Y₂Sc₃In₂N₇ (yttrium scandium indium nitride) (Imm2) / DFT (PBE) / cell parameter a 3.320 Å / cell length b 4.728 Å / cell parameter along the c axis 22.98 Å
HfTaNbC₃ (hafnium tantalum niobium carbide) (I4mm), (110) face, slab thickness = 6.7 Å / r2SCAN meta-GGA / workfunction 3.3 eV
Cs2HgGeCl6 (Amm2) / PBE+D3(BJ) / average DOS within approximately ±0.4 eV of the Fermi level 0.046 states/eV per atom
InAlO3 (C2/m) / AM05 / calculated VBM–CBM gap 1.9 eV
In₃PAs₂ (C222₁) / DFT (PBEsol) / lowest optical-branch frequency at the BZ center (negative for an imaginary mode) 50.71 cm^-1
Ag₃In intermetallic (P3̄m1), (101̄0) face, slab thickness = 7.8 Å / DFT (PBEsol) / surface energy γ 0.6 J/m²
Pb2SSe (R-3m), P substituting for S, 25% P / r2SCAN meta-GGA / cell parameter a 4.271 Å / cell parameter along the c axis 20.98 Å / mean dopant-site bond length (CN = 6) 2.943 Å / atomic volume change ΔΩ/Ω0 -1.499 %
Ga₃PAsSb (P3m1), (112̄0) face, slab thickness = 6.2 Å / MS2 / conduction band minimum below the vacuum level 4.8 eV
ordered Mg₀.₅Zn₀.₅Se (P6₃mc), (101̄0) face, slab thickness = 3.5 Å / vdW-DF-cx / conduction band minimum below the vacuum level 3.1 eV
A-type Lu₂O₃, Hf incorporated on the Lu sublattice (Hf_Lu), (0001)-oriented, in-plane biaxial strain of -1.5%, 1 of 12 sites doped / PET-OMat-S (machine-learned potential) / ΔE_sub 1.2 eV
monoclinic Ga₂S₃ (Cc), Cl incorporated on the S sublattice (Cl_S) (site 3 of 3), substituted fraction x = 1/18 / DFT (PBE) / cell parameter a 11.51 Å / cell length b 6.620 Å / cell parameter along the c axis 7.148 Å / mean dopant-site bond length (CN = 2) 2.375 Å / atomic volume change ΔΩ/Ω0 2.173 %
In2GaAlN4 (Cm), (010) surface, 5.0 Å film / DFT (PBE) / conduction band minimum below the vacuum level 4.6 eV
CaMnSi (calcium manganese silicide) (P4/nmm), (100) face, slab thickness = 3.9 Å / RPBE / calculated VBM–CBM gap 0.0 eV
Si₂CGe (P3m1), (112̄0) face, slab thickness = 3.4 Å / DFT (PBEsol) / mean nearest-neighbour distance 1.983 Å / slab thickness between the outermost nuclei 2.869 Å / shortest interatomic contact 1.756 Å
ScTiN₂ (scandium titanium nitride) (Pmmn), neutral Ti monovacancy (V_Ti), cell size N_atoms = 32 / DFT-LDA / average DOS within approximately ±0.4 eV of the Fermi level 0.197 states/eV per atom
MgSn₂O₄ (magnesium tin oxide) (Imma), neutral O monovacancy (V_O) (3-fold site), 28-atom cell, μi = μi(pure element) / MACE-MPA-0 (machine-learned potential) / formation energy E_f 3.3 eV
ordered GeSe₀.₅Te₀.₅ (P2₁/m), sheet, 2-layer / revTPSS (remark: doubtful: the cells may differ in a second way, such as a distortion that only some of them made, so their differences needn't come from the stated change) / ionisation energy 4.3 eV
ordered AlAs₀.₅Sb₀.₅ (P2), Sn incorporated on the Al sublattice (Sn_Al) (site 2 of 2), substituted fraction x = 1/12 / DFT-LDA / ΔE_sub 1.4 eV
BiSb₃Te₆ (Pm), sheet, 1 ML / HSEsol / calculated VBM–CBM gap 1.1 eV; vs expt.: bulk BiSb3Te6 (alloy, R-3m): band gap = 0.17 eV (FTIR absorption edge)
Bi₂O₂S (I4/mmm), neutral S monovacancy (V_S), cell size N_atoms = 25 / DFT (PBEsol) / mean radial shift ⟨Δr⟩ of the defect's first neighbours (negative if inward) 0.015 Å / maximum displacement of a host atom from its unrelaxed position 0.060 Å
In₂SiGeO₇ (Cm) / PBEsol+D3(BJ) / harmonic mean of the directional hole effective masses 1.908 mₑ
Ca3PbF8 (Pm-3m), S substituting for F, 1 in 16 / DFT (PBE) / ΔE_sub 6.2 eV
monoclinic Li₂ZrO₃ (C2/c) / DFT (PBEsol) / ΔHf -2.8 eV/atom; vs expt.: formation enthalpy = -3.0405 eV/atom (298.15 K)
InGaAsSb (R3m), (11-20) surface, 4.4 Å film / DFT (PBE) / ionisation energy 5.0 eV